Simulation summary

SnGe2SeTe2 in P3m1, (11-20) surface, 6.3 Å film by DFT (PBE) -> ionization potential 4.85 eV
(11-20) MgCd2Te3 surface in P3m1, 7.0 Å thick film by r2SCAN+D4 -> ionization potential 5.68 eV
HfTiO4 in P2/c, (001) surface, 10.2 Å film by DFT (r2SCAN) -> ionization potential 6.34 eV
Ga2NP in R3m, (11-20) surface, 3.5 Å film by DFT (r2SCAN) -> ionization potential 5.93 eV
(110) YScInN3 surface in I4mm, 7.0 Å thick film by DFT (r2SCAN) -> ionization potential 3.79 eV
(10-10) wurtzite CdSe surface, 3.8 Å thick film by DFT (PBE) -> ionization potential 5.64 eV [measured: CdSe (P63mc): ionisation energy = 6.65 eV]
Al6Te3SeS2, 2D sheet by LAK (remark: doubtful) -> ionization potential 5.25 eV
ordered In0.5Ga0.5S in R3m, 2D sheet, 1-layer by PBE+D3 (remark: doubtful) -> ionization potential 6.25 eV
(010) Ge5Si surface in Imm2, H-terminated 6.1 Å slab by PW91 -> ionization potential 4.70 eV
(100) Te8Se surface in C2, 7.4 Å thick film by HSE06@PBE -> ionization potential 5.07 eV
beta-Si3N4 in P63/m, (0001) surface, 4.4 Å film by optB88-vdW -> ionization potential 6.04 eV
Si3H in P-3m1, 2D sheet, 1-layer by rev-vdW-DF2 -> ionization potential 4.82 eV
GaAlB2N4 in P3m1, (11-20) surface, 4.3 Å film by DFT (PBE) -> ionization potential 4.97 eV
rhombohedral MoS2, 2D sheet, 1-layer by rVV10 -> ionization potential 6.08 eV [measured: MoS2 (2H monolayer, P63/mmc): ionisation energy = 6.02 eV (monolayer, UPS)]
ordered GaTe0.5Se0.5 in P-3m1, 2D sheet, 3-layer slab by MS2 (remark: doubtful) -> ionization potential 5.38 eV
AlGaTeSe, 2D sheet by vdW-DF2 (remark: doubtful) -> ionization potential 5.09 eV